{"compound": "Hf2InB", "space_group": "P6_3/mmc", "method": "r2SCAN", "mean atomic volume [Å³ per atom]": 19.0}
{"compound": "rock-salt ThC", "space_group": "Fm-3m", "method": "r2SCAN+rVV10", "mean atomic volume [Å³ per atom]": 19.1}
{"compound": "Sc3B4O", "space_group": "R-3m", "method": "r2SCAN", "mean atomic volume [Å³ per atom]": 10.3}
{"compound": "TaW4", "space_group": "C2/m", "method": "r2SCAN", "mean atomic volume [Å³ per atom]": 16.2}
{"compound": "Ni3Pd", "space_group": "I4/mmm", "method": "r2SCAN", "mean atomic volume [Å³ per atom]": 11.7}
{"compound": "Sc2Ti13Re4Os2B18", "space_group": "Cmmm", "method": "PBEsol", "mean atomic volume [Å³ per atom]": 10.5}
{"compound": "δ3-MoN", "method": "HSE06", "mean atomic volume [Å³ per atom]": 9.8, "measured": "volume = 10.01 Å³/atom (diffraction)"}
{"compound": "Sc5Fe2Bi", "space_group": "P4/mmm", "method": "r2SCAN", "mean atomic volume [Å³ per atom]": 19.8}
{"compound": "Ta6CN2", "space_group": "P-31c", "method": "r2SCAN+rVV10", "mean atomic volume [Å³ per atom]": 13.3}
{"compound": "ZrTa2GaC2", "space_group": "P6_3/mmc", "method": "r2SCAN", "mean atomic volume [Å³ per atom]": 13.8}
{"compound": "Y2InGe2", "space_group": "P4/mbm", "method": "r2SCAN", "mean atomic volume [Å³ per atom]": 22.8}
{"compound": "CuBeAlSi2S7", "space_group": "P3_1", "method": "r2SCAN", "mean atomic volume [Å³ per atom]": 21.4}
{"compound": "RaLaFe2O5", "space_group": "Pmma", "method": "r2SCAN+U", "mean atomic volume [Å³ per atom]": 14.2}
{"compound": "Sc6In2O", "space_group": "P-3m1", "method": "r2SCAN", "mean atomic volume [Å³ per atom]": 20.1}
{"compound": "Tl5Pb2Cd6Te5F11", "space_group": "P-4m2", "system": "no spin", "method": "r2SCAN+rVV10", "mean atomic volume [Å³ per atom]": 24.0}
{"compound": "BeZn2P2", "space_group": "I-42d", "method": "r2SCAN", "mean atomic volume [Å³ per atom]": 16.6}
{"compound": "PbHf2O6", "space_group": "P4_2/mnm", "method": "r2SCAN", "mean atomic volume [Å³ per atom]": 13.1}
{"compound": "Ga4Ti5O16", "space_group": "C2/m", "method": "r2SCAN", "mean atomic volume [Å³ per atom]": 10.8}
{"compound": "Ca2HfGeO6", "space_group": "P21/c", "method": "r2SCAN", "mean atomic volume [Å³ per atom]": 11.5}
{"compound": "Mg2TaIr2", "space_group": "I4/mmm", "method": "r2SCAN", "mean atomic volume [Å³ per atom]": 16.8}
{"compound": "SrNiTeO6", "space_group": "P312", "method": "r2SCAN+rVV10", "mean atomic volume [Å³ per atom]": 13.0}
{"compound": "Hf2ZrO3", "space_group": "P-62m", "method": "r2SCAN", "mean atomic volume [Å³ per atom]": 12.6}
{"compound": "cubic GaAs", "method": "r2SCAN", "mean atomic volume [Å³ per atom]": 22.7, "measured": "volume = 22.59 Å³/atom (diffraction)"}
{"compound": "β-Zn2V2O7", "space_group": "C2/m", "method": "PBEsol", "mean atomic volume [Å³ per atom]": 12.0, "measured": "volume = 12.71 Å³/atom (diffraction)"}